Computed values

When tetragonal ordered Hf<sub>0.5</sub>Zr<sub>0.5</sub>SnO<sub>4</sub> [I-4] is calculated with r2SCAN (remark: doubtful: it includes the strain energy of another functional's geometry), the E<sub>f</sub> is -2.8 eV atom⁻¹.
When tetragonal Cl1 F1 Li2 [P4/mmm] is calculated with PBEsol, the E<sub>f</sub> is -2.3 eV atom⁻¹.
When rhombohedral ordered ZnS<sub>0.2</sub>Se<sub>0.8</sub> [R3m] is calculated with LDA, the E<sub>f</sub> is -0.7 eV atom⁻¹.
When tetragonal ordered CdGa<sub>1.5</sub>Al<sub>1.5</sub> [P-4m2] is calculated with WC (remark: doubtful: it includes the strain energy of another functional's geometry), the E<sub>f</sub> is 0.1 eV atom⁻¹.
We ran r2SCAN on Y2ScInN4 [C2/m] (remark: doubtful: it includes the strain energy of another functional's geometry) and found that its E<sub>f</sub> is -1.5 eV atom⁻¹.
When AlB2-type BaGa2 [P6/mmm] is calculated with PBEsol, the E<sub>f</sub> is -0.5 eV atom⁻¹.
We ran PBEsol on orthorhombic Nb1 Si4 Ti3 [Pmmm] and found that its E<sub>f</sub> is -0.6 eV atom⁻¹.
We ran LDA on hexagonal Ag1 In1 Sn2 [P-6m2] and found that its E<sub>f</sub> is 0.1 eV atom⁻¹.
We ran LDA on an ultrathin sheet of cupric selenide and found that its E<sub>f</sub> is 0.1 eV atom⁻¹.
When 3R-tungsten(IV) sulfide is calculated with PBE (remark: doubtful: it includes the strain energy of another functional's geometry), the E<sub>f</sub> is -0.8 eV atom⁻¹. Experiment gives WS2 (P63/mmc) a formation enthalpy of -259.4 kJ/mol (thermochemical tables).
When tetragonal Co2 Mn1 Pd1 [P4mm] is calculated with LDA (remark: doubtful: it relaxed to a cell whose proportions differ from the given one's by over 8%), the E<sub>f</sub> is 0.1 eV atom⁻¹.
When orthorhombic Bi1 Nb1 O6 Sn2 [Amm2] is calculated with MACE-MPA-0 (machine-learned potential), the E<sub>f</sub> is -1.8 eV atom⁻¹.
When CsGeBrI2 [Cm] is calculated with r2SCAN (remark: doubtful: it includes the strain energy of another functional's geometry), the E<sub>f</sub> is -1.2 eV atom⁻¹.
When rock-salt GeSe [Fm-3m] is calculated with PET-OMAD-S (machine-learned potential) (remark: doubtful: it includes the strain energy of another functional's geometry), the E<sub>f</sub> is -0.2 eV atom⁻¹. In the lab, GeSe (Pnma) shows a formation enthalpy of -50.3 kJ/mol (298.15 K, fluorine combustion calorimetry).
We ran MS2 on TiCo4Al8 [I4/mmm] (remark: doubtful: it includes the strain energy of another functional's geometry) and found that its E<sub>f</sub> is -0.4 eV atom⁻¹.
When rhombohedral Bi1 Sb1 Se1 Te2 [R3m] is calculated with r²SCAN+D4 (remark: doubtful: it includes the strain energy of another functional's geometry), the E<sub>f</sub> is -0.3 eV atom⁻¹.
We ran PBEsol+D3(BJ) on trigonal ordered GaTe<sub>0.5</sub>Se<sub>0.5</sub> [P-3m1] (remark: doubtful: it includes the strain energy of another functional's geometry) and found that its E<sub>f</sub> is -0.3 eV atom⁻¹.
When tetragonal Fe3 Mn1 Pt4 [I4/mmm] is calculated with PET-OMat-S (machine-learned potential) (remark: not the ground state), the E<sub>f</sub> is -0.3 eV atom⁻¹.
When trigonal ordered WHfSe<sub>0.5</sub>Te<sub>3.5</sub> [P3m1] is calculated with r2SCAN (remark: doubtful: it includes the strain energy of another functional's geometry), the E<sub>f</sub> is -0.4 eV atom⁻¹.
When PtPdSi2 [P21/m] is calculated with SCAN (remark: doubtful: it includes the strain energy of another functional's geometry), the E<sub>f</sub> is -0.7 eV atom⁻¹.
When monoclinic C1 Hf2 N2 Zr1 [C2/m] (C2/m ordered phase) is calculated with PBE, the E<sub>f</sub> is -1.6 eV atom⁻¹.
When monoclinic C2 Ge2 Pb1 Si3 [Cm] is calculated with LDA, the E<sub>f</sub> is 0.3 eV atom⁻¹.
When trigonal Ag1 I3 K2 [P-3m1] is calculated with PET-MAD-S 1.6 (machine-learned potential), the E<sub>f</sub> is -1.3 eV atom⁻¹.
When rhombohedral Cu1 Ta1 [R-3m] is calculated with vdW-DF2, the E<sub>f</sub> is 0.2 eV atom⁻¹.
We ran PBE on rhombohedral Al3 Lu1 O6 [R3] (remark: doubtful: it includes the strain energy of another functional's geometry) and found that its E<sub>f</sub> is -3.2 eV atom⁻¹.
When tetragonal Au1 Ba2 Cl8 In1 [P4mm] is calculated with PBE (remark: doubtful: it includes the strain energy of another functional's geometry), the E<sub>f</sub> is -1.6 eV atom⁻¹.
We ran PBEsol on rhombohedral As3 Hg1 Li1 O6 [R3] and found that its E<sub>f</sub> is -1.2 eV atom⁻¹.
When orthorhombic Hf1 O5 W1 [Pmn2<sub>1</sub>] is calculated with PBE, the E<sub>f</sub> is -2.7 eV atom⁻¹.
We ran PBE on rhombohedral C1 N1 Ta1 V1 [R3m] (remark: doubtful: it includes the strain energy of another functional's geometry) and found that its E<sub>f</sub> is -0.9 eV atom⁻¹.
When Ag3Se2 [P-421m] is calculated with r2SCAN, the E<sub>f</sub> is -0.1 eV atom⁻¹.
When monoclinic ordered Sn<sub>0.5</sub>Ge<sub>0.25</sub>Si<sub>0.25</sub>O<sub>2</sub> [P2] is calculated with r²SCAN+rVV10, the E<sub>f</sub> is -2.1 eV atom⁻¹.
When cubic F6 In1 K1 Li2 [Fm-3m] is calculated with r2SCAN, the E<sub>f</sub> is -2.6 eV atom⁻¹.